Calculated properties

According to GGA-PBEsol, CoNi2Si6 (Immm) (at 2.5 GPa) has a mean atomic volume of 13 A^3/atom.
At the GGA-PBE level, monoclinic Ga$_5$AlN$_3$Sb$_3$ (Pm, No. 6) (under biaxial strain of +2% in the (010) plane) shows a maximum first-shell bond length around aluminum of 1.975 Å.
According to GGA-PBEsol, Cr2MoCN2 (Amm2) has a mean atomic volume of 9 A^3/atom.
Experiment gives GeO2 (rutile, P42/mnm) a band gap of 4.6 eV (single crystal, spectroscopic ellipsometry). According to HSE06@PBE, orthorhombic GeO$_2$ (Fddd, No. 70) has a calculated E$_g$ (direct) of 5.206 eV.
At the GGA-PBE level, tetragonal ordered Ba$_{0.5}$Sr$_{0.5}$F$_2$ (P4/mmm, No. 123) (+2% (100) biaxial strain, out-of-plane dimension fixed) (remark: without LO-TO splitting) shows an ω$_{max}$(Γ) of 309 1/cm.
According to HSE06+D3(BJ), trigonal InGaPAs (P3m1, No. 156) (at 3 GPa) has a calculated energy band gap of 0.9 eV.
According to PBE+D3, Cd3SiO5 (P4/nmm) (+1% biaxial strain in the (001) plane) has an electron band mass of 0.24 m_0.
Experiment gives SnO2 (rutile, P42/mnm) a band gap of 3.62 eV (298 K). According to HSE06@PBE, SnO2 (C2/c) has a calculated energy band gap of 2.3 eV.
According to AM05, HfSi (Cmmm) (on the lattice of TiSi) (remark: doubtful) has a DOS near E$_F$ (about ±0.2 eV) of 0.322 states/eV per atom.
At the GGA-PBE level, trigonal HfC (P3m1, No. 156) shows a mean atomic volume of 16 A^3/atom.
In experiments on unstrained InAs (F-43m), the band gap is 0.35 eV (298 K). According to PBE0, zinc-blende InAs (F-43m) (+0.75% uniaxial strain along [111]) has a calculated E$_g$ (direct) of 0.351 eV.
According to LDA, Li2CuAs (Fm-3m) (on the lattice of Li2NaAs) has a lowest zone-center optical phonon frequency (negative if imaginary) of -62.44 1/cm.
As measured, W0.5Mo0.5Se2 (monolayer, P63/mmc) has an optical gap of 1.57 eV (monolayer, 300 K, photoluminescence). According to PBE+D3(BJ), hexagonal ordered W$_{0.5}$Mo$_{0.5}$Se$_2$ (P-6m2, No. 187) (+2.4% (0001) biaxial strain, out-of-plane dimension fixed) has a calculated energy band gap of 0.7 eV.
According to GGA-PBE, monoclinic Sc$_5$AlN$_6$ (C2/m, No. 12) (+0.5% [100] uniaxial strain) (remark: doubtful: the gap is so narrow that the bands may be inverted) has an electron band mass of 0.26 m_0.
According to AM05, orthorhombic ordered Zr$_{0.5}$Ti$_{0.5}$H (Pmmm, No. 47) (+3% [010] uniaxial strain) has a mean atomic volume of 11 A^3/atom.
Experiment gives Zr2Ag (I4/mmm) at ambient pressure a volume of 21.08 Å³/atom (diffraction). According to PET-OMAD-S (machine-learned potential), Zr2Ag (I4/mmm) (at 1.5 GPa) has a mean atomic volume of 20 A^3/atom.